Calculated properties

At the PET-OMat-S (machine-learned potential) level, CoV2 in Fm-3m shows a formation energy of 0.35 eV/atom.
At the GGA-PBE level, PtSn$_{3}$S$_{8}$ in R$\bar{3}$m ((0001) biaxial strain, ε = +1.6%) shows a ΔE vs. the undeformed cell of 2.778 meV atom⁻¹ and an average in-plane stress (σ$_{xx}$ + σ$_{yy}$)/2 (tensile > 0) of 1.282 GPa.
At the GGA-PBEsol level, NbTaAg$_{2}$O$_{6}$ in R3 ((0001) biaxial strain, ε = -1%) shows a direction-averaged hole mass m$_{h}$ (harmonic mean) of 1.555 m_e, a ΔE vs. the undeformed cell of 1.993 meV atom⁻¹ and an average in-plane stress (σ$_{xx}$ + σ$_{yy}$)/2 (tensile > 0) of -2.504 GPa.
According to HSE06@PBE, Ge2Si in P3m1 (+0.75% uniaxial strain along [11-20]) has a calculated band gap E$_{g}$ of 0.91 eV.
According to PET-MAD-S 1.6 (machine-learned potential), CdI2-type RhTe$_{2}$ has a lowest Γ-point phonon frequency excluding acoustic modes (imaginary reported as negative) of 104.5 cm-1.
According to GGA-PBEsol, Y2InGaO6 in P-6m2 (+1% biaxial strain in the (10-10) plane, other dimensions held) has a direction-averaged hole mass m$_{h}$ (harmonic mean) of 1.178 m_e, a ΔE vs. the undeformed cell of 2.573 meV atom⁻¹ and an average in-plane stress (σ$_{xx}$ + σ$_{yy}$)/2 (tensile > 0) of 3.426 GPa.
According to GFN1-xTB (tight binding), GaP in P63/mmc has a cell volume per atom of 18.9 Å³/atom. As measured, GaP (F-43m) has a volume of 20.24 Å³/atom (diffraction).
At the rigid-ion Morse (force field) level, rock-salt ZnO in Fm$\bar{3}$m shows a highest zone-center phonon frequency of the computed cell of 724.3 cm-1.
According to LDA, Sc$_{4}$YN$_{5}$ in I4/mmm has a calculated band gap E$_{g}$ of 0.00 eV.
At the rVV10 level, Sb6TeSe5 in P3m1 (remark: doubtful: the gap is so narrow that the bands may be crossed or inverted) shows a calculated band gap E$_{g}$ of 0.09 eV.
According to GGA-PBEsol, CrHfSb$_{2}$ in P$\bar{3}$m1 ((0001) biaxial strain, ε = +2%) has a net magnetic moment μ of 0.00 Bohr magnetons per atom.
According to LDA, Sn$_{3}$S$_{5}$Se in P3m1 (under an applied pressure of 0.5 GPa) has a cell volume per atom of 21.6 Å³/atom.
According to GGA-PBEsol, NiFeSbI in P3m1 (in the FeNiSbBr lattice) has a DOS near E$_{F}$ (about ±0.2 eV) of 0.931 states/eV per atom, an average v$_{F}$ of 2.492 10⁵ m/s, a spin polarisation of the electronic states near the Fermi level of -24.24 % and a maximum atom-resolved spin moment of 0.836 Bohr magnetons.
At the WC level, layered alpha-AlLiO$_{2}$ ((0001) biaxial strain, ε = -0.5%) shows a lowest Γ-point phonon frequency excluding acoustic modes (imaginary reported as negative) of 276.1 cm-1.
At the GGA-PBEsol level, BaSr2Ti3O9 in P-3m1 shows a calculated band gap E$_{g}$ of 1.80 eV.
According to HSE06, NaSi$_{2}$N$_{3}$ in Cmc2$_{1}$ ([010] axis strained uniaxially by -0.8%) has a calculated band gap E$_{g}$ of 5.77 eV.
At the GLLB-SC level, TiO2 in P3221 (+1.6% uniaxial strain along [1-100]) shows a CBM effective mass of 1.42 m_e. Experiment gives unstrained TiO2 (anatase, I41/amd) an electron mass of 1 m_e (smallest effective mass, slightly oxygen-deficient).
At the GGA-PBE level, SnGe$_{2}$SiO$_{8}$ in Pmmm ((001) biaxial strain, ε = -0.75%) (remark: without LO-TO splitting) shows a top zone-centre optical mode of 866 cm-1.
According to r²SCAN, NbHfLaKO$_{6}$ in F$\bar{4}$3m has a DOS near E$_{F}$ (about ±0.2 eV) of 0.259 states/eV per atom.
At the LDA level, a two-dimensional crystal of Sn$_{2}$ZrHfSe$_{8}$ (uniaxial ε = -2.4% along the shortest lattice translation) (remark: doubtful) shows a ΔE vs. the undeformed cell of 1.397 meV atom⁻¹.
At the HSE06@PBE level, GaAl5Sb6 in Cm shows a calculated minimum direct band gap of 1.411 eV.
At the CHGNet 0.3.0 (machine-learned potential) level, Al2AsSb in R3m (+2% biaxial strain in the (11-20) plane, other dimensions held) (remark: without LO-TO splitting) shows a top zone-centre optical mode of 243 cm-1.
According to r²SCAN, Cu3Au-type Ni$_{3}$Pt (under an applied pressure of 8 GPa) has a DOS near E$_{F}$ (about ±0.2 eV) of 1.150 states/eV per atom, a spin polarisation of the electronic states near the Fermi level of -78.00 % and a maximum atom-resolved spin moment of 0.863 Bohr magnetons.
At the SevenNet-0 (machine-learned potential) level, LiCs$_{2}$SbI$_{6}$ in Fm$\bar{3}$m ((001) biaxial strain, ε = -1.5%) shows a lowest Γ-point phonon frequency excluding acoustic modes (imaginary reported as negative) of -71.54 cm-1.